Calculated properties

[r2SCAN+rVV10] rhombohedral ScNaS2 (R3m): total (electronic + ionic) dielectric constant = 14.1
[r2SCAN+rVV10] columbite-type Nb2CaO6: average volume per atom = 12.4 Å3/atom [measured: volume 12.41 Å³/atom (diffraction)]
[r2SCAN] triclinic MoLiKO4 (P1): net magnetization = 0.00 Bohr magnetons per atom
[r2SCAN+rVV10] rhombohedral SnLiS2 (R-3m): average volume per atom = 19.1 Å3/atom
[r2SCAN] tetragonal K3GeF7 (P4/mbm): average volume per atom = 15.3 Å3/atom
[PBEsol, harmonic] hexagonal Ga4MgNa (P-6m2): lowest zone-centre optic phonon wavenumber calculated with PBEsol (negative when imaginary) = 85 1/cm, highest zone-centre vibrational frequency in PBEsol neglecting LO–TO splitting = 218 1/cm, lowest phonon frequency at cell-doubling q-points (PBEsol, negative if imaginary) = 47 1/cm, most negative phonon frequency (PBEsol, 0 if no imaginary modes) = 0 1/cm, upper edge of the PBEsol phonon spectrum = 235 1/cm, average phonon frequency (PBEsol) = 144 1/cm
[HSE06] tetragonal TiBaLi2Te4 (I-42m): calculated band-gap energy = 1.68 eV
[r2SCAN] CdReCO6 (P-1): formation enthalpy = -1.52 eV atom⁻¹
[r2SCAN+rVV10] rhombohedral Mo6ScS8 (R-3): highest plasma frequency ωp in any direction = 2.35 eV, maximum-to-median ratio of the three principal plasma frequencies = 2.1
[r2SCAN] rhombohedral PbMg2Xe (R-3m): net magnetization = 0.00 Bohr magnetons per atom
[r2SCAN+rVV10] monoclinic Li11Si6As5Te22 (C2): volumetric mass density = 4.87 g cm⁻³, formation energy ΔEcp relative to the most competing phases = 38 meV per atom, cohesive energy = 3.11 eV atom⁻¹
[r2SCAN] rhombohedral Pb2LiNaTe3 (R3m): formation energy ΔEcp relative to the most competing phases = 46 meV per atom
[an independent-particle absorption spectrum (r2SCAN+rVV10, shifted to HSE06's gap)] ThBr2Cl2 (C2/m): optical anisotropy Δn (589 nm) = 0.101, refractive index at 589 nm = 1.92, calculated optical absorption edge minus bandgap = 0.10 eV
[r2SCAN] triclinic Nb2Sb3O11B (P-1): calculated Kane energy at the minimum direct band gap = 0.00 eV
[r2SCAN+rVV10] W2KrS4 (P-6m2): formation enthalpy = -0.77 eV atom⁻¹
[HSE06, on the structure from r2SCAN] monoclinic ordered Mg0.5Cd0.5S2C2N2 (P21): ε∞ (HSE06) = 2.25
[r2SCAN] Lu3Pd3Bi2As (P-62m): average volume per atom = 21.3 Å3/atom
[a calculation of effective masses (r2SCAN on HSE06's structure, without spin-orbit coupling)] orthorhombic CuTlO (Cmcm): effective hole mass mh* along the direction of smallest mass = 0.672 m_e, mh* along the heaviest direction = 25.738 m_e, separation ΔE between the top valence band and the next lower band at the hole band edge = 0.20 eV
[r2SCAN+rVV10] hexagonal Pt3IrSr4 (P63/mmc): average volume per atom = 27.1 Å3/atom
[r2SCAN] hexagonal Ba3IrC3N3 (P63/m): calculated band-gap energy = 0.69 eV
[r2SCAN] Sr2AlSbO6 (I4/m): electron effective mass m* = 0.35 m_e
[a calculation of effective masses (r2SCAN on HSE06's structure, without spin-orbit coupling)] Ca4SnS5 (I4/mmm): avg. mh* = 0.12 m_e, electron effective mass for density of states calculations = 0.73 m_e, electron effective mass in the lightest direction = 0.11 m_e, energy separation to the next conduction band at the CBM = 0.96 eV, m*_DOS,h = 0.58 m_e, effective hole mass mh* along the direction of smallest mass = 0.08 m_e
[r2SCAN] tetragonal Ru2SrP2 (I4/mmm): net magnetization = 0.00 Bohr magnetons per atom
[r2SCAN] hexagonal Co3YGe2 (P6/mmm): net magnetization = 0.00 Bohr magnetons per atom
[PBEsol with the coupling to phonons] tetragonal Nb2TiB2 (P4/mbm): electronic heat capacity coefficient γel = 10.21 mJ/(mol K²)
[r2SCAN] orthorhombic TiY2O5: clamped-ion dielectric permittivity ε(∞) = 4.12, min. optical phonon freq. (Γ point) = 87 1/cm, highest optical phonon frequency for q → 0 including the nonanalytic term = 884 1/cm, mean polar phonon frequency = 285 1/cm
[a constant relaxation time in r2SCAN with spin-orbit coupling] hexagonal BeNb2BP (P-6m2), temperature: 300, doping: 20: CRTA Seebeck coefficient α at an n-type carrier density of 10²⁰ cm⁻³ and 300 K = -6 μV/K, constant-relaxation-time thermoelectric power for 10²⁰ holes/cm³ at 300 K = -4 μV/K
[r2SCAN] trigonal SrLiH2F (P-3m1): highest Γ-point phonon frequency without LO–TO splitting = 1248 1/cm, frequency of the most intense IR-active mode = 607 1/cm, IR intensity ratio I_max/ΣI = 48 %, maximum IR mode intensity = 2975 km/mol per formula unit, total integrated infrared absorption intensity per unit volume = 112.53 km/mol per Å³
[HSE06] NOF3 (R3m): calculated band-gap energy = 7.87 eV
[r2SCAN+rVV10] BiSbOS2 (P21/m): formation enthalpy = -0.74 eV atom⁻¹
[r2SCAN] rhombohedral InRhRuTi (R-3m): r2SCAN logarithmically averaged phonon energy ħω_log = 16.8 meV, λ⟨ω²⟩ = 23 meV²
[LDA] tetragonal OsYGe3 (I4mm): average volume per atom = 18.4 Å3/atom